formula	symmetry	system	measured	method	remark	result
cubic K₄HF₃	Pm-3m, cubic	-	-	r2SCAN	-	directional harmonic mean hole mass ⟨1/mh*⟩⁻¹ 1.287 m_0
V2Si	I4/mmm	-	-	PET-OMat-S (machine-learned potential)	-	modulus of rigidity (Hill average) 81.35 GPa; VRH-averaged elastic modulus E 213.2 GPa; elastic constant C11 254.3 GPa; elastic constant C12 161.6 GPa; elastic constant C13 126.8 GPa; elastic constant C33 355.4 GPa
tetragonal GeZrO₃	P4mm, tetragonal	-	-	HSE06	-	theoretical direct band gap 3.515 eV; median of the optical transition energies 7.975 eV
rhombohedral Al₇P₂As₃Sb₂	R3m, rhombohedral	-	-	PET-OMat-S (machine-learned potential)	-	E_form -0.38 eV/atom
hexagonal dinickel germanide	P6₃/mmc, hexagonal	-0.8% uniaxial strain parallel to [11-20]	-	LDA	-	theoretical Eg 0.00 eV
tetragonal Ca₂KCsAs₂	P4mm, tetragonal	-	-	LDA+SOC	without LO-TO splitting	highest-frequency Γ mode without LO–TO splitting 230 1/cm
C14H12O8S4	P-1	-	-	rVV10	-	directional harmonic mean hole mass ⟨1/mh*⟩⁻¹ 2.092 m_0
TiCoCu	I4mm	+2.4% biaxial strain in the (001) plane, other dimensions held	-	r2SCAN	-	theoretical Eg 0.00 eV
tetragonal MoTaN	P4/nmm, tetragonal	-	-	PET-OMat-S (machine-learned potential)	-	E_form -0.78 eV/atom
rhombohedral Sc₂CF₂	R-3m, rhombohedral	[11-20], [0001] shear strain component = +1.5%	-	GLLB-SC	doubtful: the result may have an error that comes from the set-up or the analysis	me* 0.75 m_0
cubic Ta₃Zr	Fm-3m, cubic	-	-	EAM (force field)	-	bulk elastic modulus 171 GPa
C4Cl3CoO4Ge	R3	on the lattice of C4Cl3CoO4Si	-	PET-OMAD-S+D3(BJ) (machine-learned potential)	-	elastic constant C44 4.32 GPa; Poisson's ratio from the Hill-averaged bulk and shear moduli 0.315
hexagonal BiCuSr	P-6m2, hexagonal	-	-	RPA@r2SCAN	-	E_form -0.63 eV/atom
tetragonal Ni₄W	I4/m, tetragonal	+3% (110) biaxial strain	unstrained Ni4W (I4/m): volume 11.67 Å³/atom (diffraction)	PBEsol	-	volume per atom 11.6 Å^3/atom
orthorhombic WVB₄	Pmma, orthorhombic	-	-	HSE12s	-	volume per atom 8.1 Å^3/atom
cubic Ni₃CoSe₄	P-43m, cubic	-1.5% (110) biaxial strain	-	LDA	-	E_strain 2.198 meV/atom; mean in-plane stress σ∥ (positive = tensile) -1.384 GPa
trigonal PtNa₂C₆N₆	P-31m, trigonal	-	-	GW (G0W0 from HSE06)	-	theoretical direct band gap 9.562 eV
hafnium indium carbide MAX phase	P6₃/mmc, hexagonal	-	-	r2SCAN	-	density of states N(E) averaged over approximately EF ± 0.2 eV 0.235 states/eV per atom
monoclinic BiCu₂LaO₂Te₂	Cm, monoclinic	-	-	r2SCAN	-	mass density 7.893 g/cc; mean nearest-neighbour (NN) spacing 2.486 Å; a-axis length 17.41 Å; lattice parameter b 5.811 Å; lattice parameter c 9.508 Å; β (conventional cell) 90.55 degrees
orthorhombic PbCs₂Te₂	Ibam, orthorhombic	-	-	r2SCAN	doubtful	me* 1.32 m_0
Co3Ni7	C2/m	-	-	PET-OMat-S (machine-learned potential)	-	bulk elastic modulus 191 GPa
monoclinic GaAlSb₂O₈	Cm, monoclinic	-	-	MACE-MPA-0 (machine-learned potential)	-	minimum optical phonon frequency ω_min at the Γ point (imaginary modes negative) 111.8 1/cm
monoclinic thiourea	P2₁/c, monoclinic	-	-	HSE06+D3	-	theoretical Eg 5.57 eV
monoclinic Cu₅NiCo₂	C2/m, monoclinic	-	-	PBEsol	-	density of states N(E) averaged over approximately EF ± 0.2 eV 0.879 states/eV per atom; spin polarisation in the vicinity of the Fermi level -61.40 %; largest atomic spin magnetic moment 1.574 Bohr magnetons
tetragonal VBe₁₂	I4/mmm, tetragonal	-	-	WC	-	net spin moment 0.03 μB/atom
tetragonal Al₂Fe₂Y	I4/mmm, tetragonal	spin-unpolarized	-	HSE06	-	theoretical Eg 0.00 eV
Sr4Hf3RuO12	P4/mmm	-	-	SevenNet-0 (machine-learned potential)	-	bulk elastic modulus 162 GPa
rhombohedral SnRu₄Nb₃	R-3m, rhombohedral	-	-	HSE06	doubtful: the average over energy may be far from the value at the Fermi level itself, and can even change the other way	density of states N(E) averaged over approximately EF ± 0.2 eV 0.817 states/eV per atom
tetragonal PbMgP₂	I-42d, tetragonal	+2.4% uniaxial strain parallel to [001]	-	LDA	-	optical absorption threshold at 10 per micron 1.232 eV; optical reflectance for 589 nm light 35.70 %; 589 nm refractive index 3.280; 589 nm extinction coefficient 1.444; 193 nm refractive index 1.301; 193 nm extinction coefficient 2.361
trigonal Pb₃F₄Br₂	P-3m1, trigonal	-	-	PBEsol	without LO-TO splitting	highest-frequency Γ mode without LO–TO splitting 296 1/cm
NiO	R-3m	+0.75% uniaxial strain along [1-100]	unstrained NiO (R-3m): band gap 3.5 eV (4 K, optical reflectivity)	HSE06	doubtful: the k-points may have missed a band edge, or a crossing of bands	theoretical Eg 4.68 eV
rhombohedral MoIn₆O₁₂	R-3, rhombohedral	-	-	PET-OMat-S (machine-learned potential)	-	bulk elastic modulus 146 GPa